Volume, by material and method

### C8H10ClN3O2 (P-1)
| source | value | notes |
|---|---|---|
| r2SCAN+rVV10 | 9.52 Å³/atom | calculated |
| measured | 9.83 Å³/atom | 100 K, diffraction |

### UOS (P4/nmm)
| source | value | notes |
|---|---|---|
| PET-OMat-S (machine-learned potential) | 16.21 Å³/atom | calculated |
| DFT-r2SCAN | 16.67 Å³/atom | calculated |
| DFT-PBE | 16.18 Å³/atom | calculated |
| DFT-PBEsol | 15.43 Å³/atom | calculated |
| MACE-MPA-0 (machine-learned potential) | 16.1 Å³/atom | calculated |
| r2SCAN+rVV10 | 16.48 Å³/atom | calculated |
| SevenNet-l3i5 (machine-learned potential) | 16.19 Å³/atom | calculated |
| PBEsol+U | 16.51 Å³/atom | calculated |
| measured | 16.48 Å³/atom | diffraction |

### NaMnF4 (P21/c)
| source | value | notes |
|---|---|---|
| r2SCAN+rVV10 | 11.97 Å³/atom | calculated |
| DFT-HSE06 | 13.14 Å³/atom | calculated |
| DFT-PBE | 13.64 Å³/atom | calculated |
| PBE+U | 13.63 Å³/atom | calculated |
| DFT-r2SCAN | 12.79 Å³/atom | calculated |
| MACE-MPA-0 (machine-learned potential) | 13.79 Å³/atom | calculated |
| r2SCAN+U+rVV10 | 12.62 Å³/atom | calculated |
| r2SCAN+U | 12.84 Å³/atom | calculated |
| measured | 12.81 Å³/atom | diffraction |
| measured | 12.78 Å³/atom | diffraction |

### NaScCl4 (Pbcn)
| source | value | notes |
|---|---|---|
| the RPA on the volume (on PBEsol's orbitals) | 25.02 Å³/atom | calculated |
| DFT-HSE06 | 26.43 Å³/atom | calculated |
| r2SCAN+rVV10 | 24.61 Å³/atom | calculated |
| DFT-r2SCAN | 25.43 Å³/atom | calculated |
| measured | 25.52 Å³/atom | diffraction |

### ScP (Fm-3m)
| source | value | notes |
|---|---|---|
| DFT (LDA) | 17.66 Å³/atom | calculated |
| PET-OMat-S (machine-learned potential) | 18.83 Å³/atom | calculated |
| DFT-r2SCAN | 18.86 Å³/atom | calculated |
| measured | 18.74 Å³/atom | diffraction |

### LiEuAsS3 (P21/c)
| source | value | notes |
|---|---|---|
| DFT-r2SCAN | 21.64 Å³/atom | calculated |
| measured | 21.55 Å³/atom | 100 K, diffraction |

### Li4RhH4 (I4/m)
| source | value | notes |
|---|---|---|
| DFT-PBEsol | 8.68 Å³/atom | calculated |
| DFT-PBE | 9 Å³/atom | calculated |
| PET-MAD-S 1.6 (machine-learned potential) | 8.729 Å³/atom | calculated |
| rSCAN | 8.909 Å³/atom | calculated |
| PET-OMat-S (machine-learned potential) | 8.841 Å³/atom | calculated |
| DFT-r2SCAN | 8.84 Å³/atom | calculated |
| DFT (LDA) | 8.405 Å³/atom | calculated |
| r2SCAN+rVV10 | 8.74 Å³/atom | calculated |
| measured | 9.18 Å³/atom | diffraction |

### C6H10N3O6PZn (P-1)
| source | value | notes |
|---|---|---|
| r2SCAN+rVV10 | 9.29 Å³/atom | calculated |
| measured | 9.52 Å³/atom | 100 K, diffraction |

### C4H5N3O5 (P-1)
| source | value | notes |
|---|---|---|
| PET-OMAD-S+D3(BJ) (machine-learned potential) | 9.253 Å³/atom | calculated |
| r2SCAN+rVV10 | 9.16 Å³/atom | calculated |
| r2SCAN+D4 | 9.389 Å³/atom | calculated |
| SevenNet-0+D3(BJ) (machine-learned potential) | 10.09 Å³/atom | calculated |
| HSE06+D3 | 9.644 Å³/atom | calculated |
| HSE06+D3(BJ) | 9.909 Å³/atom | calculated |
| r2SCAN+D3(BJ) | 9.356 Å³/atom | calculated |
| PET-OMat-S+D3(BJ) (machine-learned potential) | 9.554 Å³/atom | calculated |
| measured | 9.84 Å³/atom | 170 K, diffraction |

### ThAg2 (P6/mmm)
| source | value | notes |
|---|---|---|
| r2SCAN+D3(BJ) | 22.4 Å³/atom | calculated |
| DFT-PBE | 23.23 Å³/atom | calculated |
| DFT-PBEsol | 21.99 Å³/atom | calculated |
| DFT-r2SCAN | 22.88 Å³/atom | calculated |
| AM05 | 21.99 Å³/atom | calculated |
| PET-OMat-S (machine-learned potential) | 23.23 Å³/atom | calculated |
| PET-MAD-S 1.6 (machine-learned potential) | 23.13 Å³/atom | calculated |
| r2SCAN+rVV10 | 22.49 Å³/atom | calculated |
| measured | 22.65 Å³/atom | diffraction |

### Zr5Pd9P7 (Amm2)
| source | value | notes |
|---|---|---|
| DFT-r2SCAN | 15.74 Å³/atom | calculated |
| measured | 15.57 Å³/atom | diffraction |

### NH4(H3PO4)(H2PO4) (P21/c)
| source | value | notes |
|---|---|---|
| r2SCAN+rVV10 | 8.84 Å³/atom | calculated |
| measured | 8.93 Å³/atom | diffraction |